{"compound": "SnNiZr half-Heusler", "method": "DFT (PBEsol)", "minimum optical phonon frequency ω_min at the Γ point (imaginary modes negative) [cm⁻¹]": 198.9, "orientation-averaged phonon thermal conductivity at 300 K [W m⁻¹ K⁻¹]": 16.91, "direction-averaged lattice contribution to the thermal conductivity at 300 K with every element isotopically pure [W m⁻¹ K⁻¹]": 18.50, "measured": "thermal conductivity 18 W/(m K) (single crystal, 295 K, total conductivity)"}
{"compound": "AlAgPtRu", "space_group": "F-43m", "method": "r2SCAN meta-GGA", "calculated electronic band gap [eV]": 0.00}
{"compound": "ordered Ga0.5Al0.5P", "space_group": "P3m1", "system": "-1% uniaxial deformation along [0001]", "method": "PET-OMat-S (machine-learned potential)", "E(ε) − E(0) [meV per atom]": 1.098, "stress along the uniaxial loading direction (positive for tension) [GPa]": -1.655}
{"compound": "BaCO3", "space_group": "R3m", "system": "+4.5% uniaxial deformation along [0001]", "method": "PBE+D3(BJ)", "E(ε) − E(0) [meV per atom]": 1.875, "stress along the uniaxial loading direction (positive for tension) [GPa]": 1.109}
{"compound": "ordered Ga0.5Al0.5Sb", "space_group": "R-3m", "method": "DFT (PBEsol)", "formation energy [eV atom⁻¹]": 0.03}
{"compound": "PtNb", "space_group": "P6_3/mmc", "method": "r2SCAN meta-GGA", "ab-plane ρ × λ [10⁻¹⁶ Ω m²]": 8.868, "ρ × λ parallel to the c axis [10⁻¹⁶ Ω m²]": 10.80}
{"compound": "AuKTe", "space_group": "P6_3/mmc", "method": "PET-OMAD-S (machine-learned potential)", "bulk modulus B0 [GPa]": 30}
{"compound": "MgZnSe2", "space_group": "R-3m", "system": "+1.12% shear strain between [11-20] and [0001]", "method": "HSE06@PBE", "calculated minimum direct band gap [eV]": 1.468}
{"compound": "1T-TiLiS2", "system": "-0.8% (11-20) biaxial strain", "method": "r2SCAN meta-GGA", "mean density of states in a window of roughly ±0.2 eV centred on EF [states/eV per atom]": 0.530, "⟨vF⟩ [10⁵ m/s]": 3.608, "ħω_p (directional average) [eV]": 3.762, "directionally averaged resistivity–mean free path product [10⁻¹⁶ Ω m²]": 14.65, "E(ε) − E(0) [meV per atom]": 0.989, "direction-averaged in-plane stress σip (positive for tension) [GPa]": -1.286}
{"compound": "BN", "space_group": "P-6m2", "system": "-2% (0001) biaxial strain", "method": "rev-vdW-DF2", "C11 [GPa]": 1003, "C12 [GPa]": 282.2, "C13 [GPa]": 10.78, "C33 [GPa]": 36.52, "C44 [GPa]": -6.20}
{"compound": "NiMo3", "space_group": "Pm-3m", "method": "DFT (PBEsol)", "volume per atom [Å^3/atom]": 14.0}
{"compound": "c-BP", "method": "DFT (PBE)", "volume per atom [Å^3/atom]": 11.7, "measured": "volume 11.77 Å³/atom (diffraction)"}
{"compound": "cubic BiK3", "method": "HSE06@PBE", "calculated electronic band gap [eV]": 0.73}
{"compound": "Ge2C", "space_group": "I4_1/amd", "method": "DFT-LDA", "mean density of states in a window of roughly ±0.2 eV centred on EF [states/eV per atom]": 0.166}
{"compound": "SnAg2Au", "space_group": "P-6m2", "method": "DFT (PBE)", "mean density of states in a window of roughly ±0.2 eV centred on EF [states/eV per atom]": 0.293, "⟨vF⟩ [10⁵ m/s]": 11.47}
{"compound": "TaZrC2", "space_group": "P-6m2", "method": "PW91", "formation energy [eV atom⁻¹]": -0.69}